Crystal, Space group, Case, Theory, Remark, Result, experiment
VSi3, #223, -, PW91, -, DOS within ~0.2 eV of E_F 0.545 states/eV per atom; maximum atom-resolved spin moment 1.080 Bohr magnetons, -
WCrP2Cl2, #187, at 1.5 GPa, LDA (VWN), -, DOS within ~0.2 eV of E_F 0.812 states/eV per atom, -
NaTl-type lithium aluminide, -, "+1.5% biaxial strain in the (001) plane, other dimensions held", LDA, -, DOS within ~0.2 eV of E_F 0.185 states/eV per atom; ⟨v_F⟩ 5.493 10⁵ m/s, -
LaFeAl2O6, #123, -, r²SCAN, not the ground state, DOS within ~0.2 eV of E_F 0.100 states/eV per atom; spin polarization near the Fermi level -99.47 %; maximum atom-resolved spin moment 3.953 Bohr magnetons, -
ZnSnPBi, #25, -, r²SCAN, -, DOS within ~0.2 eV of E_F 0.145 states/eV per atom, -
SnCd3Se3Te, Pm, on the lattice of SnGe3Se3Te, LDA, -, DOS within ~0.2 eV of E_F 0.119 states/eV per atom, -
PbSi3C2Ge2, #156, on the lattice of HfSi3C2Ge2, PBE, -, DOS within ~0.2 eV of E_F 0.190 states/eV per atom, -
GdRuNiSi2, #119, -, LDA (VWN), -, DOS within ~0.2 eV of E_F 0.544 states/eV per atom; spin polarization near the Fermi level -1.19 %; maximum atom-resolved spin moment 6.942 Bohr magnetons, -
YP2, #191, -, PBE, -, DOS within ~0.2 eV of E_F 0.401 states/eV per atom; ⟨v_F⟩ 9.405 10⁵ m/s, -
MnCoPd3Pt3, #115, -, r²SCAN, -, DOS within ~0.2 eV of E_F 0.715 states/eV per atom; spin polarization near the Fermi level -7.45 %; maximum atom-resolved spin moment 4.068 Bohr magnetons, -
MgNb3, #223, +2% biaxial strain in the (001) plane, PBE, -, DOS within ~0.2 eV of E_F 1.269 states/eV per atom, -
NaGaS2, #187, -, PBE+D3(BJ), -, DOS within ~0.2 eV of E_F 0.608 states/eV per atom, -
SnPtTe4, #10, -2% uniaxial strain along [010], rev-vdW-DF2, -, DOS within ~0.2 eV of E_F 0.366 states/eV per atom, -
La2NiLiSb4, P-4m2, -1% biaxial strain in the (100) plane, PBE, -, DOS within ~0.2 eV of E_F 0.410 states/eV per atom; strain-induced change in total energy 1.809 meV atom⁻¹; direction-averaged in-plane stress σ_ip (positive for tension) -1.166 GPa, -
Zr3TeSe3S2, #146, on the lattice of Pt3TeSe3S2, PBE, -, DOS within ~0.2 eV of E_F 0.266 states/eV per atom, -
WMo3N4, #187, "-4.5% uniaxial strain along [0001], other dimensions held", LDA, -, DOS within ~0.2 eV of E_F 0.348 states/eV per atom; strain-induced change in total energy 57.05 meV atom⁻¹; tension-positive uniaxial stress -43.51 GPa, -
GeBiGaS4, #119, -, PBE, doubtful, DOS within ~0.2 eV of E_F 0.093 states/eV per atom, -
Pb3Si7, R3m, -, revTPSS, -, DOS within ~0.2 eV of E_F 0.086 states/eV per atom, -
Ti4HfCN4, #160, +2% uniaxial strain along [11-20], PBE, -, DOS within ~0.2 eV of E_F 0.390 states/eV per atom; strain-induced change in total energy 5.117 meV atom⁻¹; tension-positive uniaxial stress 8.126 GPa, -
Cs3Bi2, #15, -, revPBE, -, DOS within ~0.2 eV of E_F 1.178 states/eV per atom, -
NiPS3 (nickel thiophosphate), #12, +1.2% uniaxial strain along [010], PBE+D3(BJ), not the ground state, DOS within ~0.2 eV of E_F 0.290 states/eV per atom; spin polarization near the Fermi level -1.05 %; maximum atom-resolved spin moment 1.191 Bohr magnetons; strain-induced change in total energy 0.972 meV atom⁻¹; tension-positive uniaxial stress 1.538 GPa, "unstrained NiPS3 (monoclinic layered honeycomb, C2/m): ordered moment = 1.05 μB (for Ni, quoted from earlier experiment)"
CuCl2, P4/mmm, -, r2SCAN+D3(BJ), doubtful, DOS within ~0.2 eV of E_F 0.471 states/eV per atom, -
WSe3, Pm-3m, -, RPBE, -, DOS within ~0.2 eV of E_F 0.771 states/eV per atom; ⟨v_F⟩ 5.206 10⁵ m/s; arithmetic mean of the Voigt and Reuss shear moduli 30.22 GPa; modulus of elasticity (Hill average) 79.27 GPa; c11 151.5 GPa; c12 29.42 GPa, -
alpha-scandium, -, -, WC, -, DOS within ~0.2 eV of E_F 1.914 states/eV per atom; ⟨v_F⟩ 2.448 10⁵ m/s, -
Zr3CN, #161, -, LDA, -, DOS within ~0.2 eV of E_F 0.745 states/eV per atom, -
SnCSi6, #160, +1.5% biaxial strain in the (0001) plane, LDA (VWN), doubtful, DOS within ~0.2 eV of E_F 0.092 states/eV per atom, -
VMnNiSn, #216, at 16 GPa, PW91, doubtful, DOS within ~0.2 eV of E_F 1.239 states/eV per atom; ⟨v_F⟩ 1.981 10⁵ m/s; spin polarization near the Fermi level 0.76 %; maximum atom-resolved spin moment 1.105 Bohr magnetons, -
MnZnO2, #26, -, PBE, doubtful, DOS within ~0.2 eV of E_F 0.063 states/eV per atom; spin polarization near the Fermi level 74.83 %, -
V3Sb2Se3, P-62m, -, PBEsol, -, DOS within ~0.2 eV of E_F 0.763 states/eV per atom; spin polarization near the Fermi level 52.20 %; maximum atom-resolved spin moment 1.233 Bohr magnetons, -
TiCoNiAg, #99, -, BLYP, -, DOS within ~0.2 eV of E_F 0.353 states/eV per atom; ⟨v_F⟩ 2.616 10⁵ m/s; maximum atom-resolved spin moment 0.000 Bohr magnetons, -
InGaAs2, R-3m, -, r2SCAN+rVV10, -, DOS within ~0.2 eV of E_F 0.522 states/eV per atom, -
ZrWTe8, #89, +3.6% biaxial strain in the (001) plane, SCAN, doubtful, DOS within ~0.2 eV of E_F 0.334 states/eV per atom, -